Computed values

With GGA-PBE, we obtain for Ge$_2$ScGa$_3$S$_8$ in C222 a calculated density of 3.955 g/cm³, a mean nearest-neighbour distance of 2.468 Å, a lattice parameter a of 7.401 Å, a cell length b of 10.09 Å, a c-axis lattice parameter of 7.371 Å and a ⟨d⟩ from the Sc site to its 6 NNs of 2.594 Å.

Calculations on Mg$_6$O$_5$S in P2/m with GGA-PBEsol yield a distance from magnesium to the closest atom in its first coordination shell of 2.079 Å and a distance from Mg to its farthest first-shell neighbor of 2.362 Å.

Calculations on Sn$_2$InAgLi$_4$ in R$\bar{3}$m (uniaxial strain ε = +0.75% along [11$\bar{2}$0]) with DFT-LDA yield a DOS within ~0.2 eV of E$_F$ of 0.331 states/eV per atom.

Calculations on Ta$_2$HfC$_3$ in P$\bar{3}$m1 with rSCAN yield a calculated band gap of 0.0 eV.

Calculations on BaTiO3 in Amm2 (-3% biaxial strain in the (001) plane, other dimensions held) with PET-OMAD-S (machine-learned potential) yield an energy relative to the unstrained structure of 28.49 meV atom⁻¹ and a mean in-plane normal stress in the tension-positive convention of -12.95 GPa.

With PET-OMat-S (machine-learned potential), we obtain for Fe3CoPt4Mn4 in Pmm2 a formation enthalpy of -0.1 eV/atom.

With PBE+D3, we obtain for AuNa$_3$Br$_4$ in I4/mmm (remark: doubtful: it includes the strain energy of another functional's geometry) a formation enthalpy of -1.3 eV/atom.

Calculations on Mg2TiGeO6 in R3 with PBE+U yield a calculated direct gap E$_g$,dir of 3.597 eV.

Calculations on SnTiBa$_2$O$_6$ in Fm$\bar{3}$m (pressure: 8 GPa) with GGA-PBEsol yield a calculated density of 6.973 g/cm³, a mean nearest-neighbour distance of 2.135 Å and a ⟨d⟩ from the Ba site to its 12 NNs of 2.828 Å.

With HSE06@PBE, we obtain for SnGeSi2O8 in Pm (-2% biaxial strain in the (010) plane) a calculated band gap of 4.1 eV.

Calculations on Sc$_2$MgC$_2$ in P$\bar{6}$m2 with GGA-PBE yield a lowest Γ-point phonon frequency excluding acoustic modes (imaginary reported as negative) of 101.8 1/cm.

With GFN1-xTB (tight binding), we obtain for α-Sn an empirically estimated Vickers hardness of 2.639 GPa, a polycrystalline longitudinal sound velocity of 3.783 km/s, a polycrystalline transverse sound velocity of 1.747 km/s and a Debye temperature from elastic constants of 180.1 K. As measured, it has a Debye temperature of 210 K (gray, calorimetric, low-temperature limit). As measured, Sn (I41/amd) has a Vickers hardness of 0.0696 GPa (polycrystal, load 0.49 N, Vickers microhardness) and a transverse speed of sound of 1.67 km/s (polycrystal, 295 K). As measured, Sn (tetragonal, I41/amd) has a longitudinal speed of sound of 3293 m/s (polycrystal).

With AM05, we obtain for Ag2CuNi in P4/mmm (at 16 GPa) a V/N of 13 Å³ per atom.

Calculations on ordered MgS$_{0.8}$Se$_{0.2}$ in I4/mmm with SevenNet-0 (machine-learned potential) yield a V/N of 19 Å³ per atom.

With r²SCAN, we obtain for Th$_2$AsO$_2$I in P4mm (remark: without LO-TO splitting) a highest phonon wavenumber at q = 0 (without LO–TO splitting) of 471 1/cm.

Calculations on ordered TiSi$_{0.875}$Ge$_{0.125}$ in P2/m with vdW-DF-C09 yield a calculated band gap of 0.0 eV.

With GGA-PBE, we obtain for HfGeO4 in Cmmm a polycrystalline transverse sound velocity of 3.765 km/s and a Debye temperature from elastic constants of 557.4 K.

Calculations on a freestanding sheet of GaTe (biaxially strained in plane by +1%) with GGA-PBEsol yield a mean nearest-neighbour distance of 2.557 Å, a thickness d from the bottommost to the topmost atom of 4.953 Å, a distance from tellurium to the closest atom in its first coordination shell of 2.676 Å and a distance from Te to its farthest first-shell neighbor of 2.676 Å.

Calculations on θ-Ni2Si in P63/mmc with LAK yield a V/N of 11 Å³ per atom. Experimentally, it has a volume of 10.22 Å³/atom (diffraction).

With MS2, we obtain for D022 Al$_3$Nb ((001) plane strained biaxially by +1.5%) a calculated band gap of 0.0 eV. Experimentally, unstrained Al3Nb (tI8 (Al3Ti type), I4/mmm) has a band gap of 0 eV (a metal, no gap).

Calculations on Ca3NP in Pm-3m with PBE+D3 (remark: without LO-TO splitting) yield a highest phonon wavenumber at q = 0 (without LO–TO splitting) of 385 1/cm.

With GGA-PBEsol, we obtain for GeO$_2$ in C2/c ((001) plane strained biaxially by +0.5%) a m$_e$* of 0.47 m0.

With GGA-PBE, we obtain for NiTiSi$_2$ in P4/mmm (+1.5% (010) biaxial strain, out-of-plane dimension fixed) a DOS within ~0.2 eV of E$_F$ of 0.501 states/eV per atom and a mean Fermi speed of 4.142 10⁵ m/s.

Calculations on a freestanding sheet of Sn$_2$Zr$_2$TeS$_3$Se$_4$ with GGA-PBE (remark: doubtful) yield an E$_{vac}$ − E$_{VBM}$ of 5.9 eV.